Computed values

| Formula | Space group | Case | Theory | Remark | Result | expt. |
|---|---|---|---|---|---|---|
| Pt<sub>3</sub>Nb | #221 | +1% biaxial (001) strain at constant perpendicular cell length | r2SCAN+SOC | - | DOS within ~0.2 eV of E<sub>F</sub> 1.325 states/eV per atom; average electron speed at the Fermi level 2.224 10⁵ m/s; ΔE vs. the undeformed cell 5.536 meV/atom; avg. in-plane stress (+ = tension) 5.486 GPa | - |
| AgNi<sub>6</sub>Sb | #187 | - | HSE06 | - | total magnetic moment per atom 0.56 μB/atom | - |
| GaAuHf | #216 | (001) in-plane biaxial strain of +3% | LDA (VWN) | - | theoretical E<sub>g</sub>^dir 0.630 eV | - |
| β-BeO | - | (100) in-plane biaxial strain of -1.2% | HSE06+BSE | - | binding energy of the lowest zero-momentum exciton 0.746 eV; lowest bright exciton energy 8.569 eV; index of refraction n at a wavelength of 589 nm accounting for electron-hole attraction 1.755 | unstrained BeO (bromellite (wurtzite type), P63mc): refractive index = 1.719 (at 589 nm); unstrained BeO (wurtzite, P63mc): exciton binding energy = 175 meV |
| CaBaLi<sub>2</sub>Sb<sub>2</sub> | #164 | - | MS0 | - | formation energy per atom -1.01 eV/atom | - |
| CaMg2NSb | P4/mmm | - | LDA | - | optical transition energy (median) 2.584 eV | - |
| WCaO<sub>4</sub> | #13 | (100) in-plane biaxial strain of -0.8% | PBEsol | - | lowest q = 0 optical phonon frequency ν<sub>opt</sub> (minus sign if imaginary) 78.25 cm⁻¹; ⟨ε<sub>∞</sub>⟩ 4.244; zero-frequency electronic refractive index (directional average) 2.060 | unstrained WCaO4 (scheelite, I41/a): electronic permittivity = 3.75 (along c); unstrained WCaO4 (tetragonal, I41/a): refractive index = 1.92 (anisotropic) |
| PtZrSSe<sub>3</sub> | #156 | - | HISS+SOC | - | theoretical band gap 0.74 eV | - |
| Cs<sub>3</sub>SeO<sub>4</sub>F | #215 | - | HSE06 | - | theoretical E<sub>g</sub>^dir 5.918 eV | - |
| AlGa<sub>4</sub>SbAs<sub>4</sub> | #160 | - | MACE-MPA-0 (machine-learned potential) | - | compression modulus 60 GPa | - |
| VNbO<sub>5</sub> | #31 | (001) in-plane biaxial strain of +1.6% | r²SCAN | - | lowest q = 0 optical phonon frequency ν<sub>opt</sub> (minus sign if imaginary) -34.55 cm⁻¹; ⟨ε<sub>∞</sub>⟩ 4.915; zero-frequency electronic refractive index (directional average) 2.217 | - |
| Sn<sub>3</sub>NO<sub>4</sub>F<sub>3</sub> | #146 | at p = 10 GPa | PBEsol | - | lowest q = 0 optical phonon frequency ν<sub>opt</sub> (minus sign if imaginary) 70.68 cm⁻¹ | - |
| CdPdMgBa | #160 | - | HSE06 | - | Debye temperature Θ<sub>D</sub> from the average sound velocity 170.9 K | - |
| AuTi<sub>3</sub>N | #221 | (001) in-plane biaxial strain of +2% | HSE06 | - | total magnetic moment per atom 0.26 μB/atom | - |
| Ti5Al | Cmmm | - | HISS | - | theoretical band gap 0.00 eV | - |
| Pt<sub>3</sub>La | #221 | - | PET-OMat-S (machine-learned potential) | - | atomic volume 19.0 Å^3/atom | volume = 16.91 Å³/atom (diffraction) |
| AuPtCa<sub>2</sub> | #38 | - | HSE06 | without LO-TO splitting | ω<sub>max</sub>(Γ) 205 cm⁻¹ | - |
| InVF<sub>3</sub> | #221 | - | PBEsol | - | Hill shear modulus 12.84 GPa; Young's modulus (Voigt–Reuss–Hill average) 36.62 GPa; largest local magnetic moment (spin contribution) 2.303 μ_B; ν<sub>H</sub> 0.426 | - |
| Rh2Pt | Immm | - | HISS | - | DOS within ~0.2 eV of E<sub>F</sub> 1.015 states/eV per atom; average electron speed at the Fermi level 5.380 10⁵ m/s | - |
| SnB<sub>2</sub>TiO<sub>6</sub> | #148 | - | SevenNet-l3i5 (machine-learned potential) | - | lowest q = 0 optical phonon frequency ν<sub>opt</sub> (minus sign if imaginary) 58.04 cm⁻¹ | - |
| Ni<sub>2</sub>ZrSi<sub>2</sub> | #139 | constrained to the TaNi<sub>2</sub>Si<sub>2</sub> lattice | HSE06 | without LO-TO splitting | ω<sub>max</sub>(Γ) 534 cm⁻¹ | - |
| LaCu2Zn2 | I4/mmm | - | AM05 | - | atomic volume 17.7 Å^3/atom | - |
| B<sub>2</sub>NP | #160 | (0001) in-plane biaxial strain of -0.75% | PBEsol | - | lowest q = 0 optical phonon frequency ν<sub>opt</sub> (minus sign if imaginary) 191.0 cm⁻¹ | - |
| In<sub>2</sub>Cu | #123 | - | HSE06 | - | lowest q = 0 optical phonon frequency ν<sub>opt</sub> (minus sign if imaginary) 64.19 cm⁻¹ | - |